DFT results

Formula & Space group & observed & Theory & Remark & Computed E$_{g}$ [eV] \\
\hline
Na3Bi2MnSe6 & P-1 & - & HSE06 hybrid DFT & - & 0.33 \\
tetragonal intermetallic Ca$_{2}$RuCu$_{3}$Ga$_{4}$ & #115 & - & r2SCAN meta-GGA & - & 0.00 \\
triclinic C$_{8}$H$_{12}$O$_{4}$ & #2 & - & HSE06 hybrid DFT & - & 5.00 \\
RbClF6 & R-3 & - & HSE06 hybrid DFT & - & 4.59 \\
triclinic C$_{11}$H$_{23}$FeN$_{2}$SSi$_{2}$ & #2 & - & HSE06 hybrid DFT & - & 3.22 \\
YTi2Al5 & I4/mmm & - & r2SCAN meta-GGA & - & 0.00 \\
monoclinic RhTi$_{4}$S$_{8}$ (rhodium titanium sulfide) & #12 & - & HSE06 hybrid DFT & - & 0.00 \\
monoclinic Cr$_{3}$MnAs$_{4}$ (chromium manganese arsenide) & #10 & - & HSE06 hybrid DFT & - & 0.00 \\
triclinic C$_{11}$H$_{15}$CuN$_{3}$O$_{5}$ & #2 & - & HSE06 hybrid DFT & - & 3.41 \\
orthorhombic Bi$_{3}$GeS$_{6}$ & #36 & - & HSE06 hybrid DFT & - & 0.00 \\
tetragonal CdZnSn$_{2}$Sb$_{4}$ (cadmium zinc tin antimonide) & #82 & - & GW (G0W0 from HSE06) & - & 0.35 \\
Ca3MgN2 & C2/m & - & HSE06 hybrid DFT & - & 0.00 \\
rhombohedral Tl$_{4}$Tb$_{3}$TmS$_{8}$ (thallium terbium thulium sulfide) & #166 & - & HSE06 hybrid DFT & 4f levels left out & 2.01 \\
monoclinic CsRb$_{2}$MoF$_{6}$ (cesium rubidium molybdenum fluoride) & #14 & - & r²SCAN+U & - & 3.88 \\
Ba2PrWO6 & C2/m & - & HSE06 hybrid DFT & 4f levels left out & 0.89 \\
ZrNbO4 & P21/c & - & HSE06 hybrid DFT & - & 1.13 \\
monoclinic intermetallic Sr$_{3}$Ag$_{3}$Al & #12 & - & r2SCAN meta-GGA & - & 0.00 \\
monoclinic C$_{12}$H$_{12}$I$_{2}$N$_{2}$Zn & #15 & - & r²SCAN+rVV10 & - & 2.56 \\
C12H10Li2N4O10 & P21/m & - & r²SCAN+rVV10 & - & 2.74 \\
Tl3Er2YS6 & C2/m & - & HSE06 hybrid DFT & 4f levels left out & 1.96 \\
orthorhombic Li$_{5}$PS$_{4}$Cl$_{2}$ & #38 & - & HSE06 hybrid DFT & - & 3.87 \\
monoclinic Na$_{2}$UTi$_{2}$Te$_{6}$ (sodium uranium titanium telluride) & #12 & - & HSE06 hybrid DFT & - & 0.70 \\
KNaHgS2 & Cmme & - & HSE06 hybrid DFT & - & 3.09 \\
orthorhombic CaNb$_{2}$O$_{4}$ (calcium niobium oxide) & #57 & - & GW (G0W0 from r²SCAN) & - & 2.09 \\
monoclinic Cs$_{3}$Al$_{2}$As$_{3}$ (cesium aluminum arsenide) & #11 & - & r²SCAN+rVV10 & - & 1.48 \\
triclinic C$_{16}$H$_{28}$N$_{2}$NiO$_{8}$ & #2 & - & HSE06 hybrid DFT & - & 4.24 \\
tetragonal Ga$_{2}$SiTe & #122 & - & HSE06 hybrid DFT & - & 1.42 \\
monoclinic Na$_{2}$YNpSe$_{4}$ (sodium yttrium neptunium selenide) & #10 & - & HSE06 hybrid DFT & - & 1.60 \\
cubic intermetallic ScCoPtSn & #216 & - & r2SCAN meta-GGA & - & 0.00 \\
Na3HfF7 & Cm & - & HSE06 hybrid DFT & - & 8.52 \\
tetragonal Sr$_{8}$Rh$_{3}$IrO$_{16}$ (strontium rhodium iridium oxide) & #82 & - & HSE06 hybrid DFT & - & 0.31 \\
PdTe & Fm-3m & PdTe (P63/mmc): band gap = 0 eV (a metal, no gap) & HSE06 hybrid DFT & - & 0.00 \\